Calculations on trigonal BaCu₃O₆H₆Cl₂ in P-3m1 with the learned potential PET-MAD, at its own relaxed structure and not DFT's yield a V_0 (MLIP-relaxed structure) of 13.49 Å³ per atom, an E_f (MLIP energies, MLIP-relaxed geometries) of -1.148 eV/atom and a ΔE_MLIP vs. competing phases (all phases MLIP-relaxed) of 115 meV per atom.
With r²SCAN+rVV10, we obtain for tetragonal ordered Cs₀.₂K₀.₈Cl in I4/mmm an average volume per atom of 33.1 Å³ per atom.
Calculations on CdGeO3 perovskite in Pnma with r2SCAN yield a calculated E_gap of 1.92 eV.
Calculations on hexagonal Li₄YCl₅ in P6₃/mmc with r2SCAN yield a modulus of rigidity of 28.1 GPa and a Young modulus of 68 GPa.
Calculations on tetragonal CrAu in P4/mmm with PBE yield a heat of formation of 0.05 eV/atom.
Calculations on cubic MnFeNi₂ in Fm-3m with r2SCAN yield a density ρ of 7.91 g/cc, an E_hull (compound itself excluded from the hull) of 100 meV per atom, a cohesive energy E_c of 4.40 eV/atom and a DOS at the Fermi level of 1.33 per eV per atom.
Calculations on orthorhombic lithium metaborate (LiBO₂) in Pca2₁ with r2SCAN yield a clamped-ion permittivity ε_∞ computed with the r2SCAN functional of 2.81.
Calculations on MnAlO2(OH)2 in Pm with r2SCAN yield a maximum local moment m_max of 3.24 μ_B, a magnetization of 0.00 T and an E(lowest non-FM order) − E(FM) of -48 meV per magnetic atom.
Calculations on cubic beryllium difluoride (BeF₂) in Fd-3m with HSE06 yield an average volume per atom of 15.1 Å³ per atom. As measured, BeF2 (P6222) has a volume of 12.43 Å³/atom (diffraction).
With r2SCAN, we obtain for LiRuB in Fdd2 a bulk modulus B of 134 GPa.
With r2SCAN, we obtain for cubic HfNbTc₂ in Fm-3m a bulk modulus B of 224 GPa.
With HSE06, we obtain for Cu2Al4Te7 in C2 a calculated E_gap of 2.13 eV.